r2SCAN meta-GGA run on Ca2VN3 [No. 15] finished: average ε_∞ = 6.359, isotropically averaged refractive index n(λ → ∞) = 2.522
DFT-LDA run on Bi2O2Te [I4/mmm] finished: volume = 19 Å^3/atom
r2SCAN meta-GGA run on rock-salt ZnO [Fm-3m], +2% uniaxial strain along [110] (remark: without LO-TO splitting) finished: highest optical phonon frequency at Γ = 273 cm⁻¹; vs lab value: unstrained ZnO (P63mc): highest zone-centre phonon = 551.7 cm⁻¹ (single crystal, 10 K, inelastic neutron scattering)
DFT (PBEsol) run on Ba2ZnMoO6 [Fm-3m], -0.75% biaxial strain in the (001) plane finished: volume = 13 Å^3/atom